Simulation summary

rMS-RPBEl predicts that CdHg3O4 (space group Pm-3m) has an average volume per atom of 14.6 A^3/atom.
r2SCAN+rVV10 gives α-N (space group Pa-3) (P = 3 GPa) an average volume per atom of 14.9 A^3/atom.
HISS gives Hg2SnGeP4 (space group I-4) an average volume per atom of 23.4 A^3/atom.
PET-OMat-S+D3(BJ) (machine-learned potential) predicts that Ga2Al3Sb5 (space group R3m) has an average volume per atom of 29.0 A^3/atom.
BEEF-vdW gives Li4Co (space group I4/m) an average volume per atom of 15.2 A^3/atom.
Measurements on unstrained BaO2 (I4/mmm) find a volume of 16.52 Å³/atom (diffraction). DFT-HSE06 gives tetragonal BaO2 (uniaxial strain ε = +1.5% along [110]) an average volume per atom of 16.7 A^3/atom.
DFT-r2SCAN predicts that MnV2 (space group I41/amd) (remark: doubtful) has an average volume per atom of 13.8 A^3/atom.
DFT-PBEsol predicts that LaCdSi (space group P63/mmc) has an average volume per atom of 24.1 A^3/atom.
DFT (LDA) predicts that HgZnSe2 (space group Pna21) has an average volume per atom of 24.7 A^3/atom.
DFT-PBEsol predicts that SnGe4S2Te3 (space group Cm) has an average volume per atom of 24.4 A^3/atom.
DFT-r2SCAN gives TaNbW2Mo8 (space group P-1) ((100) plane strained biaxially by +2.4%) an average volume per atom of 16.4 A^3/atom.
PET-OMat-S (machine-learned potential) predicts that GeSn2Te3 (space group P-3m1) has an average volume per atom of 30.8 A^3/atom.
DFT-HSE06 gives Sn8CSi (space group I-4) an average volume per atom of 28.6 A^3/atom.
r2SCAN-L gives Mg3Zr (space group P4/mmm) an average volume per atom of 21.7 A^3/atom.
Measurements on HgIn2Se4 (I-4) find a volume of 28.00 Å³/atom (diffraction). DFT-r2SCAN predicts that HgIn2Se4 (space group P-42m) has an average volume per atom of 29.4 A^3/atom.
DFT-HSE06 predicts that HfS (space group I41md) (-1% biaxial strain in the (001) plane) has an average volume per atom of 16.8 A^3/atom.
Experiment gives HgSe (F-43m) a volume of 27.98 Å³/atom (diffraction). r2SCAN+rVV10 predicts that HgSe (space group R3m) has an average volume per atom of 29.3 A^3/atom.
optB86b-vdW gives AsNO (space group Cc) an average volume per atom of 15.0 A^3/atom.
DFT-HSE06 gives KRbMg2Bi2 (space group P4mm) an average volume per atom of 35.0 A^3/atom.
DFT-r2SCAN gives VIr2Zn (space group P4/mmm) an average volume per atom of 13.7 A^3/atom.
MACE-MPA-0 (machine-learned potential) predicts that Be2Ge2P3Sb (space group C2) has an average volume per atom of 19.5 A^3/atom.
MACE-MPA-0 (machine-learned potential) gives Sr2YAuO6 (space group Fm-3m) an average volume per atom of 14.5 A^3/atom.
r2SCAN+rVV10 predicts that Mo2O2Br7Cl (space group P1) has an average volume per atom of 25.6 A^3/atom.
MS1 predicts that InAlSb2 (space group R3m) has an average volume per atom of 32.4 A^3/atom.
HSE12s gives Rh4GaAlSn2 (space group Pmmm) an average volume per atom of 14.9 A^3/atom.
MACE-MPA-0 (machine-learned potential) predicts that LaYCu2O2Te2 (space group P4mm) has an average volume per atom of 19.7 A^3/atom.
DFT-PBEsol gives In6P5Sb (space group P3m1) an average volume per atom of 26.8 A^3/atom.
optB88-vdW gives HfSeH2 (space group R-3m) ((0001) plane strained biaxially by -3%) an average volume per atom of 12.2 A^3/atom.
PET-OMAD-S (machine-learned potential) gives GaAlAs2 (space group P3m1) an average volume per atom of 22.8 A^3/atom.
r2SCAN+D3(BJ) gives Bi3SbSe2Te4 (space group R3m) (uniaxial strain ε = +0.75% along [1-100]) an average volume per atom of 32.3 A^3/atom.
r2SCAN+SOC predicts that SrCa4CdSe6 (space group C2/m) (-2.4% biaxial strain in the (010) plane) has an average volume per atom of 25.6 A^3/atom.
PET-OMat-S+D3(BJ) (machine-learned potential) predicts that InAlP2 (space group P3m1) (at 1 GPa) has an average volume per atom of 22.5 A^3/atom.